| Formula | Space group | System | Functional | Pourbaix decomposition energy at pH 7 and 1.23 V [eV atom⁻¹] | Atomic fraction lost to dissolution or gas evolution at pH 7 and 1.23 V (excluding O and H) [%] | Volume of oxygen-bearing solid decomposition products relative to the original volume at 1.23 V and pH 7 |
|---|---|---|---|---|---|---|
| AlGaPt | P4/nmm | pH: 7 | a Pourbaix diagram (r2SCAN, with tabulated energies of ions and oxides) | 3.97 | 0.00 | 2.0 |
| Sr-åkermanite (MgSr₂Si₂O₇) | P4̄2₁m | pH: 7 | a Pourbaix diagram (r2SCAN, with tabulated energies of ions and oxides) | 0.17 | 100 | 0.0 |